First-principles data

Sr3Au2 (space group R-3) was studied in DFT (r2SCAN), where its spin polarization of the current (negative for minority spin) equals 0.00 %, its minimum plasma energy ħω_p over all directions equals 2.03 eV, its largest principal value of the plasma frequency tensor equals 2.71 eV, its ρλ product equals 35.4 10⁻¹⁶ Ω m², its resistivity–mean free path product along the most favorable axis equals 26.8 10⁻¹⁶ Ω m² and its resistivity times electron mean free path along the axis where the product is largest equals 42.2 10⁻¹⁶ Ω m². Hf2Ti2C3 (space group C2/m) was studied in Eliashberg theory (on r2SCAN's linear response, with PBEsol's spin-orbit correction), where its electronic heat capacity coefficient calculated with r2SCAN, after any correction for spin-orbit interaction equals 7.08 mJ/(mol K²), its superconducting transition temperature from anisotropic Eliashberg theory in r2SCAN, including any correction for spin-orbit coupling equals 0.0 K, its electron-phonon coupling parameter λel-ph equals 0.26, its isotropic Eliashberg Tc equals 0.0 K, its r2SCAN λ⟨ω²⟩ with spin-orbit correction where applied equals 635 meV² and its Allen-Dynes logarithmic average frequency ωln (r2SCAN, any SOC correction included) equals 36.3 meV. ordered Mg0.5Zn0.5O (space group Pmc2_1) was studied in an optimally tuned hybrid with spin-orbit coupling, where its calculated band-gap energy equals 5.0 eV. Measurements on Mg0.5Zn0.5O (alloy, P63mc) find a band gap of 4.5 eV (film). Ti2NbPd (space group P4/mmm) was studied in r2SCAN+rVV10, where its modulus of rigidity (G) equals 55 GPa and its E equals 148 GPa. the TiTa2C3 (10-12) surface (space group P-3m1) was studied in DFT (r2SCAN), where its WF equals 3.6 eV. Ti5Ru (space group P4/mmm) was studied in DFT (r2SCAN), where its average interband ε2 from 800 to 2500 nm equals 40.7, its ⟨σ_abs⟩/V over the 700–1350 nm band for a small sphere in H₂O equals 5.8 μm² per μm³ and its ⟨σ_abs⟩/V over the 400–700 nm band for a small sphere in H₂O equals 10.9 μm² per μm³. SrZnBi2 (space group Cmcm) was studied in r2SCAN+rVV10, with independent particles, where its film extinction coefficient at 193 nm equals 1.97, its optical constant n of the film at a wavelength of 193 nm equals 0.75 and its film thickness required to reach an optical density of 3 at 193 nm equals 58 nm. VCo2Ni (space group R-3m) was studied in DFT (PBEsol), where its bulk modulus B equals 248 GPa. BaNb7O9 (space group P4/mmm) (gap: HSE06, wavelength: 365, period: 100, width: 30, height: 150) was studied in Meep, on PBEsol, where its ER of the wire-grid polarizer (WGP) at 365 nm equals 17.8 dB and its WGP transmission T (λ = 365 nm) equals 63 %. Within DFT (r2SCAN), the MnFe4Ga (010) surface (space group P-1) is found to have a surface energy σ of 2.0 J/m^2. NaTaS5 (space group P2_1/c) was studied in r2SCANh, where its volume per atom equals 22 Å³/atom. ZnAlSbTe (space group R3m) was studied in PBEsol, with HSE06's band energies, where its relative contribution of acoustic phonons to the resistivity for conduction electrons, to the nearest 5 per cent equals 10 %, its electron momentum scattering time equals 130 fs, its μe (best axis, full e–ph matrix elements) equals 1500 cm2/V·s, its magnitude of the thermoelectric power α for electron doping of 10¹⁸ cm⁻³ within that model equals 220 uV/K, its DOS effective mass m*d of electrons with HSE06 band energies equals 0.14 m_e and its in-plane (basal) mobility of electrons in a uniaxial crystal equals 1400 cm2/V·s.